At the HSE06 with spin-orbit coupling level, chalcopyrite copper indium ditelluride shows an excess of the least direct gap over the band gap by HSE06 with spin-orbit coupling of 0.00 eV and a narrowing of HSE06's band gap by spin-orbit coupling of 0.25 eV. According to DFT-r2SCAN, TiTa3N6 (P21/m) has a density of 10.62 g/cm³, an energy above competing phases of 153 meV/atom, a cohesive energy of 6.98 eV/atom and a states at Fermi level of 0.13 per eV per atom. At the r2SCAN+rVV10 level, triclinic Rh7Te10 (P-1, triclinic) shows a net magnetic moment of 0.00 μB per atom. At the HSE06+D3 level, orthorhombic CsErCdTe3 (Cmcm, orthorhombic) shows a volume of 34.5 Å³ per atom. Experiment gives it a volume of 36.59 Å³/atom (293 K, diffraction). At the r2SCAN+rVV10 level, the (100) facet of triclinic MgGe2B2O8 (P-1, triclinic) shows an ionization potential of 8.04 eV. According to r2SCAN+rVV10, orthorhombic ZrTi2O (Cmmm, orthorhombic) has a density of 5.73 g/cm³, an energy above competing phases of -30 meV/atom, a cohesive energy of 6.24 eV/atom and a states at Fermi level of 0.56 per eV per atom. According to DFT-r2SCAN, BaZnO2 (P3121) has a depth of the self-trapped hole's level of 0.78 eV, a hole self-trapping energy of 0.28 eV and a depth of the level of a hole self-trapped on O of 0.78 eV. At the RPBE level, WGe2 (I4/mmm) (remark: on (101)) shows a potential of zero charge in RPBE of 0.00 V and a double layer's capacitance in RPBE of 14.1 μF/cm². According to r2SCAN+U, trigonal TbCrTeO6 (P-31c, trigonal) (remark: 4f moments left out) has a largest atomic moment of 2.43 μB, a magnetisation of 0.00 T and a lead of parallel spins over the best other order of -5 meV per magnetic atom. According to DFT-r2SCAN, Y2ScNi (Pnma) has a net magnetic moment of 0.00 μB per atom. At the r2SCAN+rVV10 level, the (10-14) surface of CaGdO2 (R-3m) shows a surface energy of 0.96 J/m². At the the study of a defect (r2SCAN, against HSE06's band edges, with one trapped carrier's self-interaction removed) level, an Al_Si center in zinc orthosilicate-II shows a defect's formation energy in mid-gap, under the growth that favours it of 1.48 eV. According to DFT-r2SCAN, Mg2Ga (P-62c) has a volume of 19.7 Å³ per atom. In the lab, it shows a volume of 20.15 Å³/atom (diffraction). At the DFT-HSE06 level, BaSnCl2F2 (P4mm) shows a net magnetic moment of 0.00 μB per atom. According to r2SCAN+U, triclinic CrHf2O6 (P-1, triclinic) has a shear modulus of 118 GPa and a Young's modulus of 302 GPa. At the DFT-r2SCAN level, hexagonal SmNiIn (P-62m, hexagonal) shows a formation energy of -0.53 eV per atom.